DFT results

With GLLB-SC, we obtain for Cd3HgCl5Br3 (space group Cm) (remark: doubtful) a harmonic mean of the directional hole effective masses of 1.496 m₀.
Calculations on an orthorhombic Sc2InN3(001) slab (space group Immm) (9.6 Å film) with PET-OMAD-S (machine-learned potential) yield a specific surface energy of 2.66 J/m².
Calculations on a neutral O vacancy in BaTa3O6 (space group Cm) (30-atom cell, from the pure elements) with PBEsol yield an energy of formation of 5.45 eV.
Calculations on Cs2PdC2 (space group P-3m1) with HSE06@PBE yield a calculated VBM–CBM gap of 2.74 eV.
Calculations on orthorhombic Na2Ag4NbBiTe8 (space group Amm2) with PBEsol yield an average distance from Bi to its 4 nearest neighbors of 2.863 Å.
Calculations on a cadmium substitutional on copper (CdCu) in trigonal NiCuAl (space group P3m1) (11.1% Cd) with PBE yield a DOS near EF (about ±0.4 eV) of 0.594 states/eV per atom.
With r²SCAN, we obtain for hexagonal AlCu (space group P-6m2) a DOS near EF (about ±0.2 eV) of 0.220 states/eV per atom and an average band velocity magnitude at EF of 8.500 10⁵ m/s.
Calculations on the (010) surface plane of orthorhombic cadmium stannate (Cd2SnO4) (space group Pbam) (5.0 Å film) with HSE06@PBE yield an EA of 4.68 eV.
Calculations on a nitrogen substitutional on carbon (NC) (next to 4 Hf and 2 Ti) in cubic ordered Hf0.75Ti0.25C (space group Pm-3m) (1 in 16) with r²SCAN yield an a-axis lattice constant of 4.567 Å, a mean dopant–neighbour distance over the 6 closest atoms of 2.293 Å and a volume change per atom of -0.387 %.
With PBEsol, we obtain for a trigonal TlAlPAs(11-20) slab (space group P3m1) (8.2 Å film) an EA of 4.23 eV.
Experiment gives Y (P63/mmc) a longitudinal speed of sound of 4.3 km/s and a Debye temperature of 248 K (compiled low-temperature limit). Experiment gives Y (α, P63/mmc) a transverse speed of sound of 2420 m/s. Calculations on fcc yttrium with PET-MAD-S 1.6 (machine-learned potential) yield a longitudinal wave velocity of the polycrystalline aggregate of 3.639 km/s, a polycrystalline transverse sound velocity of 1.987 km/s and a θD from elastic constants of 205.1 K.
With PBE, we obtain for monoclinic Al3GaP3As (space group Cm) a maximum zone-centre vibrational frequency of the computational cell of 423.9 cm^-1.
With PBEsol+D3, we obtain for a sheet of CdCl2 (space group R-3m) (1 layer) a cleavage energy of 0.29 J/m².
Calculations on a silicon substitutional on antimony (SiSb) in rhombohedral Al4P2AsSb (space group R3m) (1 in 4) with PBE (remark: doubtful: the moment doesn't fit the electron count, so bands are partly filled on this k-mesh) yield a cell spin magnetic moment of 0.558 μ_B and a largest local spin magnetic moment μ_spin of 0.050 μ_B.
With PBE, we obtain for a free-standing 2D crystal of monoclinic WMoSSe3 (space group Cm) (1 layer) (remark: doubtful) an average electron effective mass of 0.51 m₀.
Calculations on orthorhombic BaSiN2 (space group Cmce) with PBEsol yield a formation enthalpy of -1.31 eV atom⁻¹.